How well do first-principles methods describe double perovskite Cs2NaScCl6?

Lattice constant a: calculated: DFT (PBEsol) 10.41 Å | experiment: 10.488 Å (elpasolite (cubic K2NaAlF6 type), powder X-ray diffraction); 10.488 Å (X-ray powder diffraction)
Highest zone-center phonon (calculated without LO-TO splitting): calculated: r2SCAN+rVV10 304 cm⁻¹; DFT (PBEsol) 297.9 cm⁻¹ | experiment: 294 cm⁻¹ (Raman spectroscopy)